Calculated properties

tetragonal TaAu2CuTe4 (P-42m, tetragonal)
functional: r2SCAN
decomposition energy (negative if stable): -4 meV per atom

VWO4 (P-1)
functional: r2SCAN+U
E_f: -2.3 eV/atom

cubic LuC (Fm-3m, cubic), wavelength: 633, thickness: 10
functional: r2SCAN
reflectivity difference ΔR between polarisations at λ = 633 nm: 0 points

rhombohedral Pb2SeS (R-3m, rhombohedral), temperature: 900, bands: hse06, carriers: holes, doping: 19
functional: strained cells' levels (r2SCAN, without spin-orbit coupling)
deformation potential constant for holes: 3.7 eV

orthorhombic NiSiSe (Pca2_1, orthorhombic)
functional: HSE06
computed direct band gap: 0.84 eV

monoclinic SiP (Pm, monoclinic)
functional: GW (G0W0@r2SCAN)
computed E_gap: 1.9 eV
experiment: SiP (Cmc21): band gap 1.71 eV

monoclinic FeZnCdPrO6 (P2_1, monoclinic)
functional: r2SCAN
E_f: -1.9 eV/atom

rhombohedral MgLiNa2B6C6 (R3, rhombohedral)
functional: r2SCAN
volume per atom: 10 Å³/atom

monoclinic As2SeS2 (P2_1/c, monoclinic)
functional: strained cells' levels (r2SCAN, without spin-orbit coupling)
electron DP constant: 1.4 eV

PaRuGe (P21/m)
functional: r2SCAN
crystal density: 11.84 g/cm³
decomposition energy (negative if stable): -4 meV per atom
energy of cohesion: 6.21 eV/atom
electronic density of states at the Fermi level N(EF): 0.74 per eV per atom

cubic BaGe2Te3Se2 (Fd-3m, cubic)
functional: r2SCAN+rVV10
E_f: -0.7 eV/atom

La2MgSiO6 (R-3)
functional: HSE06
E_f: -3.3 eV/atom

tetragonal Cd2Pt5Ti (P4/mmm, tetragonal)
functional: linear response in r2SCAN
e-ph coupling parameter λ from the r²SCAN meta-GGA: 0.19

orthorhombic CdBeAs4 (F222, orthorhombic)
functional: r2SCAN+rVV10
shear modulus G: 32 GPa
E-modulus: 81 GPa

monoclinic ZrHfO (P2_1/c, monoclinic), (1 0 -1) face
functional: r2SCAN
specific surface energy: 2.0 J/m^2

ZrSn2Se4 (C2/m), (20-1) surface
functional: r2SCAN+rVV10
specific surface energy: 0.2 J/m^2

orthorhombic GeSiC2 (Pmc2_1, orthorhombic), (0 1 0) face
functional: r2SCAN
ionisation energy: 5.4 eV

rhombohedral PdMgO3 (R3c, rhombohedral)
functional: r2SCAN
crystal density: 5.75 g/cm³
decomposition energy (negative if stable): 30 meV per atom
energy of cohesion: 4.34 eV/atom

rhombohedral InAu3O6 (R-3m, rhombohedral), temperature: 900, bands: hse06, carriers: electrons, doping: 19
functional: AMSET without the carriers' screening of phonons (r2SCAN's bands fitted to HSE06's, with spin-orbit coupling)
thermoelectric power from AMSET for 10¹⁹ electrons/cm³ at 900 K: -564 uV/K
maximum n-type power factor at 900 K (AMSET): 8.7 μW/(cm K²)
maximum n-type power factor along the best axis at 900 K (AMSET): 11.2 μW/(cm K²)
AMSET n-type PF_best/PF_worst at 900 K and the optimal doping for the best axis: 2.9
peak dimensionless figure of merit for electron carriers at 900 K with an assumed phonon thermal conductivity κph: 0.62

Ti2NbTe6 (P-31m)
functional: r2SCAN+D4
volume per atom: 28 Å³/atom

YMnNbO6 (Cm)
functional: r2SCAN
highest magnetic moment on any atom: 2.39 μB
saturation magnetization: 0.00 T
energy change from FM to the most stable non-FM ordering: -2 meV per magnetic atom

orthorhombic Os2ThP2 (Pnma, orthorhombic)
functional: r2SCAN
magnetic moment: 0.0 μ_B/atom

L12 InLa3 (Pm-3m, cubic)
functional: r2SCAN+rVV10
E_f: -0.4 eV/atom

rhombohedral Ga2CoLi4 (R-3m, rhombohedral)
functional: r2SCAN
incompressibility: 41 GPa

trigonal Ta2AgNaN4 (P-3m1, trigonal)
functional: HSE06
volume per atom: 13 Å³/atom

monoclinic AuSi2Sb3 (Cc, monoclinic)
functional: HSE06
computed E_gap: 0.0 eV

orthorhombic InMgBr3 (Pnma, orthorhombic)
functional: r2SCAN+rVV10
magnetic moment: 0.0 μ_B/atom

orthorhombic InPbCaNaSe4 (Imma, orthorhombic)
functional: r2SCAN
magnetic moment: 0.0 μ_B/atom

Ca3Cu2Zn2P4 (P-3m1)
functional: r2SCAN
incompressibility: 78 GPa

hexagonal NiWB (P-62m, hexagonal)
functional: r2SCAN
computed E_gap: 0.0 eV

rhombohedral Sn3Ca2O8 (R-3m, rhombohedral)
functional: r2SCAN
incompressibility: 121 GPa

ScBeB (P63/mmc)
functional: PBEsol
magnetic moment: 0.0 μ_B/atom